We ran PW91 on stannite-type HgCu<sub>2</sub>SiTe<sub>4</sub> (-0.75% [110] uniaxial strain) and found that its computed bandgap energy is 0.00 eV. When t-Se (at a pressure of 2 GPa) is calculated with PBE+D3(BJ), the a is 3.920 Å, the unit cell dimension c is 5.153 Å, the theoretical density is 5.738 g/cc, the mean distance to the closest neighbouring atom is 2.459 Å, the smallest first-neighbour distance of selenium is 2.459 Å and the first-shell Se bond distance (max.) is 2.459 Å. Experiment gives Se (hexagonal, P3121) at ambient pressure a = 4.36 Å (298 K). Experiment gives Se (metallic, P3121) at ambient pressure a density of 4.79 g/cm³ (298 K). When TaNbP2 in Cm is calculated with PET-MAD-S 1.6 (machine-learned potential), the bulk modulus B<sub>0</sub> is 170 GPa. When Li<sub>2</sub>SbNbO<sub>6</sub> in P4/mmm, tetragonal is calculated with SCAN, the m<sub>e</sub>* is 0.27 m_e. When BiNaSe<sub>2</sub> in R-3m, rhombohedral is calculated with r2SCAN meta-GGA, the volume per atom is 26.8 Å³/atom. We ran HSE06 hybrid DFT on cubic HfPbO<sub>3</sub> in Pm-3m, cubic and found that its computed direct gap E<sub>g</sub>,dir is 3.532 eV. Measurements on HfPbO3 (perovskite, Pbam) find a band gap of 3.4 eV (optical measurement). We ran PW91 on defect chalcopyrite Ga<sub>2</sub>MnS<sub>4</sub> and found that its net magnetization is 0.71 Bohr magnetons per atom. When ordered AlAs<sub>0.25</sub>Sb<sub>0.75</sub> in P-4m2, tetragonal is calculated with GGA-PBE, the lowest ω<sub>opt</sub>(Γ) (< 0 if imaginary) is 58.67 1/cm.